DFT-r2SCAN run on Sc4NiIr2 in #139 finished: V/N = 18.0 Å^3/atom
an optimally tuned hybrid (PBE-based, with a spin-orbit correction) run on BaAl(BO3)F2 in #190 finished: calculated energy difference ΔE_g between the smallest direct and fundamental band gaps using the optimally tuned (OT) hybrid = 0.08 eV
derived from AMSET without the carriers' screening of phonons (r²SCAN's bands fitted to HSE06's, with spin-orbit coupling), and from the phonons' Boltzmann equation (r²SCAN+rVV10) run on Hg3BeTe4 in P-43m finished: peak p-type ZT at 600 K with the lattice thermal conductivity scaled from 300 K = 1.15
DFT-r2SCAN run on Tc5Si3 in I4/mcm, (101) surface finished: E_vac − E_F = 4.83 eV
DFT-r2SCAN run on YCrB4 in #55, nonmagnetic calculation finished: E_f = -0.66 eV atom⁻¹
DFT-r2SCAN run on (100) Cs2HfTe3 surface in #15 finished: specific surface energy = 0.16 J m⁻²
Boltzmann equation in r²SCAN+U, with Mn's mass set to 24 run on MnTiO3 in R3c, temperature: 300, mass of: Mn, mass: 24.0 (remark: without scattering by spins) finished: r2SCAN+U Boltzmann-transport lattice thermal conductivity κ_lat at room temperature, averaged over x, y and z, with the mass of one element artificially changed = 8.69 W/m-K, lattice thermal conductivity along the most conductive direction at room temperature from the Boltzmann transport equation (r2SCAN+U, atomic mass of one element changed) = 8.90 W/m-K, lattice thermal conductivity along the least conductive direction at room temperature (BTE, r2SCAN+U, atomic mass of one element modified) = 8.27 W/m-K, ratio of κ_ph in the most conductive direction to that in the least conductive at room temperature with one element assigned a different mass (BTE, r2SCAN with Hubbard U) = 1.08, average isotopically pure lattice thermal conductivity at room temperature (BTE, r2SCAN+U, atomic mass of one element modified) = 8.72 W/m-K, r²SCAN+U phonon BTE thermal conductivity in the a direction at room temperature with a modified mass for one atomic species = 8.90 W/m-K
DFT-HSE06 run on Cu2In2Se3S in C2 finished: calculated minimum direct energy gap = 0.88 eV, calculated band gap in the presence of spin-orbit coupling = 0.82 eV [experiment: CuInS0.5Se1.5 (alloy, I-42d): band gap = 1.0 eV (film, spray pyrolysis); CuInSe1.5S0.5 (alloy, I-42d): band gap = 1.1 eV (film, 295 K, optical transmission)]